Fe-Co-Pd compound Fe5Co4Pd (P4/mmm) by DFT-PBE => volume 12 Å3/atom
Ni-Fe compound NiFe (P2/m) by EAM (force field) => volume 11 Å3/atom; vs expt.: NiFe (P4/mmm): volume = 11.49 Å³/atom (diffraction)
InGa2Al2Sb5 (Imm2), -1% biaxial strain in the (100) plane by DFT-PBEsol => volume 30 Å3/atom
TaIr3O8 (tantalum iridium oxide) (Cmmm) by PET-OMat-S (machine-learned potential) => volume 11 Å3/atom
Co2CSe (Pmn2_1) by PET-OMat-S (machine-learned potential) => volume 12 Å3/atom
LiAlO2 (lithium aluminum oxide) (R-3m) by PET-OMat-S (machine-learned potential) => volume 10 Å3/atom; vs expt.: LiAlO2 (P41212): volume = 10.43 Å³/atom (345 K, diffraction)
SnGe2O6 (C2/c), +1% (001) biaxial strain by rigid-ion Morse (force field) => volume 14 Å3/atom
BaPbRu2O6 (barium lead ruthenium oxide) (I-42m) by DFT-PBE => volume 13 Å3/atom
AlGaNSb (P3m1) by DFT (LDA) => volume 18 Å3/atom
SrFI (P6_3/mmc) by DFT-PBEsol => volume 25 Å3/atom
B5AlN6 (R3) by GFN1-xTB (tight binding) => volume 7 Å3/atom
Be-Ni-Zn-Al compound Be2NiZnAl2 (Pm), pressure: 8 GPa by DFT-PBE => volume 12 Å3/atom
Zn2SSe (R3m) by DFT-PBE => volume 22 Å3/atom
Al-Mo-Co compound AlMoCo4 (F-43m) by DFT-PBEsol => volume 12 Å3/atom
MgHgCl4 (magnesium mercury chloride) (P-4m2), pressure: 4 GPa by r2SCAN+D4 => volume 22 Å3/atom
Si3C2Ge (P3m1), at 4 GPa by DFT (LDA) => volume 12 Å3/atom